Computed values

Formula & Space group & Case & Functional & Remark & Result & experiment \\
\hline
tellurium & P3$_{2}$21, #154 & - & RS-DDH & - & calculated smallest valence-to-conduction band gap at the same k-point 1.272 eV & Te (trigonal, P3121): band gap = 0.32 eV (quoted from earlier literature) \\
Zn$_{3}$Sr$_{2}$BaO$_{6}$ & C2, #5 & - & r2SCAN & - & frequency of the lowest Γ-point optical mode (negative values denote imaginary frequencies) 59.79 cm^-1; ε$_{∞}$ (isotropic average) 3.723; direction-averaged n(0) 1.929 & - \\
Ni$_{4}$PtZr & F$\bar{4}$3m, #216 & at p = 2.5 GPa & HSE03 & - & electronic density of states near the Fermi level (within about 0.2 eV) 0.624 states/eV per atom & - \\
Hg$_{4}$CdSe$_{3}$Te$_{2}$ & Imm2, #44 & (001) biaxial strain, ε$_{∥}$ = +1.6%, ε$_{⊥}$ = 0 & r2SCAN & - & mean NN distance 2.748 Å; minimum distance from Cd to its nearest neighbors 2.710 Å; longest center-to-vertex distance in the Cd coordination polyhedron 2.846 Å & - \\
orthorhombic BrIOSr2 & Ima2 & -1.5% biaxial strain parallel to (100) & PBEsol & - & strain-induced change in total energy 2.376 meV atom⁻¹; average in-plane stress (tensile positive) -0.925 GPa & - \\
ZrCr2 & Fd-3m & on the lattice of TaCr2 & PBEsol & - & electronic density of states near the Fermi level (within about 0.2 eV) 0.648 states/eV per atom; largest local spin magnetic moment μ$_{spin}$ 0.000 μB & - \\
barium hexafluoroplumbate(IV) & R$\bar{3}$, #148 & applied [1$\bar{1}$00]–[0001] shear of +4.5% & r2SCAN & - & strain-induced change in total energy 1.493 meV atom⁻¹; tangential stress 0.714 GPa & - \\
chalcopyrite AIS & I$\bar{4}$2d, #122 & - & PBEsol on HSE06 bands+SOC & - & spherically averaged electron mobility μ$_{n}$ (300 K) 485.7 cm²/Vs; basal-plane electron mobility at room temperature 487.7 cm²/Vs; μ$_{e}$ along c at room temperature 481.8 cm²/Vs; mean electron mobility in the plane of strain at room temperature 487.7 cm²/Vs; cross-plane electron mobility (normal to the strained plane, 300 K) 481.8 cm²/Vs; hole mobility μ$_{h}$ at room temperature (averaged over directions) 38.92 cm²/Vs & electron mobility = 150 cm²/(V s) (single crystal, 4e+15 carriers per cm³, n-type, annealed under minimum S or Se pressure), electron mobility = 150 cm²/(V s) (chalcopyrite, 4e+15 carriers per cm³, 298 K, n-type, annealed under minimum S or Se pressure) \\
HgCu$_{2}$GeS$_{2}$Te$_{2}$ & Fmm2, #42 & +0.8% (010) biaxial strain & r2SCAN & - & calculated bandgap energy 0.00 eV & - \\
Sn$_{2}$Pt$_{3}$Sr & P6/mmm, #191 & - & PET-MAD-S 1.6 (machine-learned potential) & - & arithmetic mean of the Voigt and Reuss shear moduli 50.25 GPa; Young's modulus (Voigt–Reuss–Hill average) 132.0 GPa; elastic modulus C$_{11}$ 161.8 GPa; elastic modulus C$_{12}$ 71.37 GPa; elastic modulus C$_{13}$ 89.08 GPa; elastic modulus C$_{33}$ 284.4 GPa & - \\
SrPtSeO6 & P312 & - & r2SCAN & - & formation energy per atom -1.35 eV atom⁻¹ & - \\
lutetium orthoniobate & C2/c, #15 & lattice fixed to that of BiNbO$_{4}$ & HSE06 & - & calculated bandgap energy 5.14 eV & - \\
Ga3AlAsBi3 & Pmm2 & on the lattice of Ga3AlAsSb3 & HSE06 & - & electronic density of states near the Fermi level (within about 0.2 eV) 0.008 states/eV per atom & - \\
ZnCo$_{2}$Ba$_{2}$ & R$\bar{3}$m, #166 & - & HSEsol & - & calculated bandgap energy 0.00 eV & - \\
Zn$_{3}$Cu & I4/mmm, #139 & - & HSE06 & - & electronic density of states near the Fermi level (within about 0.2 eV) 0.234 states/eV per atom; average v$_{F}$ 12.01 10⁵ m/s & - \\
GeSi3C6 & Cm & at 15 GPa & HSE06 & - & V/N 9.1 A^3/atom & - \\
CaPtSiGe2 & I4mm & -1.2% biaxial strain in the (110) plane & HSE06 & - & frequency of the lowest Γ-point optical mode (negative values denote imaginary frequencies) 104.7 cm^-1 & - \\
RuGe2 & C2/m & +0.5% uniaxial strain along [100] & PBEsol & - & frequency of the lowest Γ-point optical mode (negative values denote imaginary frequencies) 120.5 cm^-1 & - \\
ordered Cs$_{0.25}$Rb$_{0.75}$I$_{2}$ & Cm, #8 & - & PBEsol+D3(BJ) & doubtful: it includes the strain energy of another functional's geometry & formation energy per atom -1.41 eV atom⁻¹ & - \\
Tl$_{2}$HSeBr & P2$_{1}$/m, #11 & -1.2% (001) biaxial strain & r²SCAN+rVV10 & - & V/N 26.6 A^3/atom & - \\
Ba2Li3Ge & R-3m & - & r2SCAN & doubtful: it relaxed to a cell whose proportions differ from the given one's by over 8% & electronic density of states near the Fermi level (within about 0.2 eV) 0.967 states/eV per atom; arithmetic mean of the Voigt and Reuss shear moduli 4.94 GPa; Young's modulus (Voigt–Reuss–Hill average) 13.55 GPa; elastic modulus C$_{11}$ 34.33 GPa; elastic modulus C$_{12}$ 14.34 GPa; elastic modulus C$_{13}$ 12.04 GPa & - \\
Zr2S3Se & P3m1 & on the lattice of Mo2S3Se & rev-vdW-DF2 & - & electronic density of states near the Fermi level (within about 0.2 eV) 0.538 states/eV per atom & - \\
LiNiBa$_{2}$ & R3m, #160 & - & TPSS & - & electronic density of states near the Fermi level (within about 0.2 eV) 1.019 states/eV per atom; average v$_{F}$ 2.498 10⁵ m/s & - \\
TiGe & Cmcm, #63 & - & HSEsol & - & calculated bandgap energy 0.00 eV & - \\
CuAlGaO4 & Imma & - & r2SCAN & - & mean NN distance 1.924 Å; a 5.832 Å; lattice constant b 5.989 Å; c-axis length 7.837 Å; average distance between Al and its 6 nearest neighbours 1.918 Å; average distance between Ga and its 6 nearest neighbours 1.982 Å & - \\
Cu$_{2}$LuLaO$_{2}$Se$_{2}$ & P4mm, #99 & - & r²SCAN+D4 & without LO-TO splitting & ω$_{max}$(Γ) 498 cm^-1 & - \\
ZnCdMgTe$_{3}$ & Cm, #8 & - & PBEsol & - & conduction-band effective mass 0.11 m_e & - \\
gallium(III) nitride & Cmc2$_{1}$, #36 & - & PBEsol & - & bulk elastic modulus 188 GPa & GaN (P63mc): bulk modulus = 204 GPa (300 K) \\
GaB$_{2}$NAs$_{2}$ & P3m1, #156 & - & PBEsol & - & formation energy per atom -0.21 eV atom⁻¹ & - \\
Y10BC & C2/m & - & LDA & - & electronic density of states near the Fermi level (within about 0.4 eV) 1.328 states/eV per atom & - \\
RuCaO$_{4}$ & I4$_{1}$/a, #88 & -1% (001) biaxial strain & PBEsol & - & V/N 12.5 A^3/atom & - \\
Ra2YSbO6 & Fm-3m & - & PBEsol & - & frequency of the lowest Γ-point optical mode (negative values denote imaginary frequencies) 86.65 cm^-1; ε$_{∞}$ (isotropic average) 4.431; direction-averaged n(0) 2.105; extraordinary minus ordinary refractive index 0.000 & - \\